Calculated properties

compound, symmetry, theory, result, measured
BiCsSe₂, No. 166, HISS, computed minimum direct band gap 2.297 eV, -
PbSiO₃ (lead(II) metasilicate), No. 221, WC, average volume per atom 10.2 Å³/atom, PbSiO3 (P2/c): volume 14.93 Å³/atom (diffraction)
SrTaAsO6, P312, GGA-PBEsol, lowest optical-branch frequency at the BZ center (negative for an imaginary mode) 77.45 cm⁻¹, -
ScRhSnAl₄, No. 123, r2SCAN meta-GGA, E_form -0.61 eV atom⁻¹, -